Calculated properties

NaSc(SeO3)2 (Pnma); MS2; theoretical bandgap energy: 4.27 eV; vs expt.: optical gap = 5.5 eV (298 K, UV-vis diffuse reflectance)
CsCl-type TmZn; BEEF-vdW; ΔH_f: -0.36 eV/atom
RbFeMo2O8 (P-3m1); vdW-DF3-opt2 (remark: without LO-TO splitting); highest optical phonon frequency at Γ: 933 cm^-1
delafossite CuAlO2 (R-3m); DFT-PBE; V/N: 10.2 Å³ per atom; vs expt.: volume = 10.04 Å³/atom (diffraction)
B2 RuGa; r²SCAN-L; ΔH_f: -0.27 eV/atom; vs expt.: formation enthalpy = -70.8 kJ/mol, or -0.3669 eV/atom (powder, high-temperature direct synthesis calorimetry)
ErVO4 (I41/amd); revPBE+D3; ΔH_f: -2.94 eV/atom
Zr2Co (I4/mcm); HSE06+D3 (remark: in its own antiferromagnetic order); total magnetic moment per atom: 0.00 μB per atom
β-gallium sesquioxide (C2/m), r²SCAN-relaxed geometry; PBE0; theoretical direct band gap: 4.90 eV; vs expt.: smallest direct gap = 4.9 eV (β, ARPES)
Ir3Ge7-type trimolybdenum heptaantimonide; DFT-PBEsol; ΔH_f: -0.06 eV/atom
iodine(I) chloride (ICl) (P21/c); SCAN; lattice constant a: 12.310 Å; lattice parameter b: 4.354 Å; lattice constant c: 11.748 Å; beta: 114.77 deg
zincblende copper monochloride (F-43m); LAK; V/N: 20.5 Å³ per atom; vs expt.: volume = 19.90 Å³/atom (diffraction)
tetrahydroxydiborane (H4B2O4) (P21/c); r²SCAN+rVV10; ΔH_f: -1.44 eV/atom; vs expt.: H4B2O4 (phase not stated): formation enthalpy = -1.461 eV/atom (single crystal, 298.15 K, solution reaction calorimetry)
lanthanum nickel dicarbide (LaNiC2) (Amm2); HSEsol; lattice constant a: 3.935 Å; lattice parameter b: 4.500 Å; lattice constant c: 6.077 Å; vs expt.: a = 3.956, b = 4.563, c = 6.204 Å (on the paper's own axes)
caesium hexafluorohafnate (Cs2HfF6) (P-3m1); HSE06+D3; lattice constant a: 6.359 Å; lattice constant c: 4.959 Å; vs expt.: a = 6.39, c = 5 Å (hexagonal, powder, X-ray diffraction card)
titanium(III) nitride (TiN); HSEsol; ΔH_f: -1.99 eV/atom; vs expt.: formation enthalpy = -336.6 kJ/mol (NaCl type)
Zr5Ge3 (P63/mcm); rVV10; lattice constant a: 8.142 Å; lattice constant c: 5.659 Å; vs expt.: a = 7.99, c = 5.59 Å (D8_8)
NiTa2O6 (P42/mnm); optB86b-vdW; lattice constant a: 4.745 Å; lattice constant c: 9.079 Å; vs expt.: a = 4.7, c = 9.1 Å (trirutile)
ThSi2-type barium digermanide (I41/amd); revTPSS; lattice constant a: 4.746 Å; lattice constant c: 14.668 Å; vs expt.: a = 4.769, c = 14.737 Å
AlCl3 (C2/m); revTPSS (remark: it relaxed far from the starting structure); theoretical direct band gap: 5.87 eV
orthorhombic perovskite sodium magnesium trifluoride; OFR2; ΔH_f: -3.21 eV/atom; vs expt.: formation enthalpy = -3.557 eV/atom (298 K)
stannite-type copper cobalt tin sulphide; revPBE; spin moment of cobalt: 2.03 μ_B
Cr23C6 (Fm-3m); rev-vdW-DF2; total magnetic moment per atom: 0.00 μB per atom
XA-type Fe2CoSi; vdW-DF2; spin moment of iron: 2.63 μ_B; spin moment of cobalt: 1.07 μ_B
pyrite-type platinum diarsenide, r²SCAN-relaxed geometry; PBE0; theoretical direct band gap: 1.95 eV
Ba2CuTeO6 (C2/m); r²SCAN+D4; theoretical direct band gap: 1.21 eV
half-Heusler HfPdSn (F-43m), on the r2SCAN structure; RPA; E_coh: 5.21 eV/atom
Pb3Bi(PO4)3 (Cc); DFT-PBEsol; lattice constant a: 10.404 Å; lattice parameter b: 14.690 Å; beta: 125.24 deg
vulcanite cupric telluride; DFT-PBEsol; V/N: 22.0 Å³ per atom; vs expt.: volume = 21.37 Å³/atom (diffraction)
La2O2Te (I4/mmm), on the r2SCAN structure; HISS; theoretical bandgap energy: 3.04 eV
GdNi (Cmcm); DFT (r2SCAN); spin moment of gadolinium: 7.16 μ_B; spin moment of nickel: 0.17 μ_B; vs expt.: ordered moment = 0.11 μB (orthorhombic CrB type, for Ni, 25 K, Ni L2)
K (Im-3m); DFT (r2SCAN); elastic tensor component C33: 4.0 GPa; elastic tensor component C44: 2.6 GPa; elastic tensor component C66: 2.6 GPa; vs expt.: C44 = 1.9 GPa (cubic, single crystal, 298 K, adiabatic)
orthorhombic perovskite samarium scandium oxide; optB88-vdW; G (polycrystalline average): 85.6 GPa; isotropic modulus of elasticity E: 220 GPa; isotropic Poisson's ratio: 0.285; elastic tensor component C11: 299 GPa; elastic tensor component C12: 116 GPa; elastic tensor component C13: 127 GPa